ordered BiSbSe0.5Te2.5, I-for-Te substitution (next to 1 Bi and 2 Sb) in a sheet, 20% I
functional: LDA
remark: doubtful
work function Φ: 4.4 eV

hexagonal MoVS4 (space group P-6m2), P-for-S substitution (next to 3 Mo), 1 in 16
functional: PBE+D3(BJ)
density of states within about 0.4 eV of the Fermi energy: 0.403 states/eV per atom
DOS spin polarization near EF: -20.96 %
total spin magnetic moment of the cell: 3.107 Bohr magnetons
largest on-site spin moment: 0.719 Bohr magnetons

tetragonal Cs2RbI3(110) surface (space group I4/mmm), 11.3 Å film
functional: PBEsol
conduction band minimum below the vacuum level: 1.6 eV

monoclinic SnGe2CSi8 (space group Cm)
functional: PBEsol
remark: doubtful: it includes the strain energy of another functional's geometry
enthalpy of mixing ΔH_mix from the P1 end members SnGe3Si8 and SnC3Si8: 96.43 meV per atom

hexagonal MnBi(11-20) surface (space group P63/mmc), 8.6 Å film
functional: MACE-MPA-0 (machine-learned potential)
surface energy per unit area: 0.8 J/m²

L12 FePd3 (space group Pm-3m), (111) surface, 8.8 Å film
functional: PBE
calculated E_gap: 0.0 eV
measured: bulk FePd3 (Pm-3m): band gap = 0 eV (a metal, no gap)

tetragonal AcOCl (space group P4/nmm)
functional: MACE-MPA-0+D3(BJ) (machine-learned potential)
cell volume per atom: 21 A^3/atom
measured: volume = 21.31 Å³/atom (diffraction)

orthorhombic InGa2P3(110) surface (space group Cmc21), 3.9 Å film
functional: WC
remark: doubtful: it includes the strain energy of another functional's geometry
surface energy per unit area: 0.6 J/m²

triclinic Y4Ti3NiO12 (space group P-1)
functional: SevenNet-0 (machine-learned potential)
remark: not the ground state
cell volume per atom: 12 A^3/atom

ScInGa2O6 (space group P-3m1)
functional: SevenNet-l3i5 (machine-learned potential)
compression modulus: 171 GPa

tetragonal LaSbTe(100) surface (space group P4/nmm), 6.5 Å film
functional: PBEsol
mean NN distance: 3.113 Å
film thickness (nucleus to nucleus): 4.403 Å
minimum distance between any two atoms: 3.055 Å

tetragonal NaAuF4 (space group I4/mcm), neutral F vacancy defect, 24-atom cell
functional: HSE06@PBE
calculated HOMO-LUMO energy gap ΔEHL: 2.449 eV
total spin magnetic moment of the cell: 1 Bohr magnetons
largest on-site spin moment: 0.514 Bohr magnetons

SiGe (space group R-3m)
functional: PBE
calculated widest band gap in the vicinity of the Fermi level: 0.382 eV
calculated HOMO-LUMO energy gap ΔEHL: 0.382 eV
measured: Si0.5Ge0.5 (alloy, amorphous): optical gap = 1.45 eV (film, hydrogenated a-Si,Ge:H, about 50 at.% Ge, glow discharge, Tauc plot)

triclinic ordered MgSn0.25Ge0.25Si0.5N2 (space group P1)
functional: LDA
conduction-band effective mass: 0.30 m₀

rhombohedral PdNi(10-10) surface (space group R-3m), 5.4 Å film
functional: EAM (force field)
surface energy per unit area: 1.7 J/m²

GaTaTe4 (space group P2/m), sheet, 1 layer
functional: PBE+rVV10L
work function Φ: 4.8 eV

TiSi, film with its surfaces parallel to the (010) planes, about 9 Å thick
functional: PBE
lattice parameter a: 5.009 Å
b: 6.534 Å
mean NN distance: 2.461 Å
thickness between the outermost atoms: 7.505 Å

hexagonal VMoN2(10-10) surface (space group P63/mmc), 12.1 Å film
functional: PBE
mean NN distance: 2.066 Å
film thickness (nucleus to nucleus): 11.05 Å
minimum distance between any two atoms: 1.993 Å

tetragonal Li4OI2 (space group I4/mmm), freestanding sheet, 3 layers
functional: MACE-MPA-0+D3(BJ) (machine-learned potential)
cleavage energy: 0.5 J/m²

tetragonal Na6PbO5 (space group I4mm), Cd-for-Na substitution (4-fold site), 16.7% Cd
functional: WC
remark: doubtful
total spin magnetic moment of the cell: 0.299 Bohr magnetons
largest on-site spin moment: 0.052 Bohr magnetons

tetragonal BaHfS3 (space group I4/mcm), neutral S vacancy defect (6-fold site), 30-atom cell
functional: r²SCAN
remark: doubtful: the moment doesn't fit the electron count, so bands are partly filled on this k-mesh
total spin magnetic moment of the cell: 0.964 Bohr magnetons
largest on-site spin moment: 0.108 Bohr magnetons

Y2Se3, neutral Y vacancy in a sheet, 35-atom cell, Y-rich
functional: vdW-DF-C09
remark: doubtful: it includes the strain energy of another functional's geometry
formation energy E_f: 7.9 eV

trigonal Ta2NbC3(10-10) surface (space group P-3m1), 5.4 Å film
functional: rev-vdW-DF2
remark: doubtful: it includes the strain energy of another functional's geometry
surface energy per unit area: 3.8 J/m²

tetragonal ordered PbMo0.5W0.5O4 (space group I-4)
functional: r²SCAN
directionally averaged hole effective mass (harmonic mean): 1.348 m₀